tetragonal WZn2Ga in P4/mmm by PET-OMat-S (machine-learned potential) -> volume 15 Å³ per atom
SrSi2-type barium disilicide, -2.4% (001) biaxial strain by HSE06 hybrid DFT -> volume 24 Å³ per atom; vs measured: unstrained BaSi2 (P-3m1): volume = 25.20 Å³/atom (diffraction)
monoclinic CaNi3ZnAl in P2/m, uniaxial strain ε = -1% along [100] by r2SCAN+rVV10 -> volume 15 Å³ per atom
rhombohedral NaRb2TlF6 in R-3 by r2SCAN+rVV10 -> volume 17 Å³ per atom
rhombohedral Y6BiO12 in R-3, uniaxial strain ε = -1.6% along [0001] by GGA-PBEsol -> volume 14 Å³ per atom
glaserite-type K3LuV2O8 by GGA-PBEsol -> volume 16 Å³ per atom; vs measured: volume = 16.07 Å³/atom (293 K, diffraction)
EuC2 in I4/mmm by HSE06 hybrid DFT -> volume 18 Å³ per atom; vs measured: EuC2 (C2/c): volume = 18.70 Å³/atom (298 K, diffraction)
SnO2 in C2/m by PET-OMat-S+D3(BJ) (machine-learned potential) -> volume 14 Å³ per atom; vs measured: SnO2 (P42/mnm): volume = 11.92 Å³/atom (diffraction)
cubic Cs2SiH6 in Fm-3m by r2SCAN meta-GGA -> volume 17 Å³ per atom
tetragonal TiMoN in P4/nmm by HSEsol -> volume 11 Å³ per atom
tetragonal ScZr2HgN in P4/mmm by PET-OMat-S (machine-learned potential) -> volume 18 Å³ per atom
monoclinic SrCaYAgSe4 in P2/m, +1.6% (001) biaxial strain by MACE-MPA-0 (machine-learned potential) -> volume 27 Å³ per atom
tetragonal KCl2 in I4/mmm by r2SCAN+D4 -> volume 31 Å³ per atom
rhombohedral RaSrF2 in R-3m by GGA-PBEsol -> volume 29 Å³ per atom
tetragonal Ca2AgInTe4 in I-42m by HSE06 hybrid DFT -> volume 39 Å³ per atom
monoclinic B2BrI5 in Pm, under 6 GPa by rVV10 -> volume 28 Å³ per atom
tetragonal PrCoSi in P4/nmm by GGA-PBEsol -> volume 17 Å³ per atom
tetragonal CaSrSb in I4/mmm by DFT-LDA -> volume 32 Å³ per atom
trigonal CoNiCuAl2 in P3m1 by r2SCAN meta-GGA -> volume 13 Å³ per atom
Mg5CdO6 in P2/m by PET-OMat-S (machine-learned potential) -> volume 10 Å³ per atom
tetragonal PtNi2Co3 in P4/mmm by r2SCAN meta-GGA -> volume 12 Å³ per atom
tetragonal HfMoNiSi2 in I-4m2 by r2SCAN meta-GGA -> volume 15 Å³ per atom
hexagonal Tl2Ag2SeTe in P-6m2 by HSE06 hybrid DFT -> volume 29 Å³ per atom
quaternary Heusler MnCoNiSn, +1% (001) biaxial strain by AM05 -> volume 13 Å³ per atom
monoclinic CuAgGa2Br8 in C2, under 3 GPa by PET-OMAD-S (machine-learned potential) -> volume 26 Å³ per atom
orthorhombic Ru2PtAl3 in Cmmm, under 1.5 GPa by HSE06 hybrid DFT -> volume 13 Å³ per atom
trigonal MoSSe in P3m1 by r2SCAN+D3(BJ) -> volume 19 Å³ per atom
rhombohedral In3AlO6 in R-3 by PBE0 -> volume 12 Å³ per atom
cubic BaSiCl6 in Fm-3m by AM05 -> volume 36 Å³ per atom
monoclinic TlCu3Se2 in C2/m by GGA-PBEsol -> volume 19 Å³ per atom
orthorhombic VNO2F6 in Cmmm, under 4 GPa by PET-OMat-S+D3(BJ) (machine-learned potential) -> volume 11 Å³ per atom
trigonal B3PAsSb in P3m1, uniaxial strain ε = -1.6% along [0001] by r2SCAN meta-GGA -> volume 14 Å³ per atom